C20H8N2S4 (P21): theory against experiment

Volume
- experiment: 12.16 Å³/atom (298 K, diffraction)
- calculated, PET-OMAD-S+D3(BJ) (machine-learned potential): 11.3 Å³/atom
- calculated, r2SCAN+rVV10: 11.68 Å³/atom
- calculated, optPBE-vdW: 12.3 Å³/atom
- calculated, rev-vdW-DF2: 11.95 Å³/atom
- calculated, rVV10: 11.81 Å³/atom
- calculated, HSE06+D3(BJ): 11.87 Å³/atom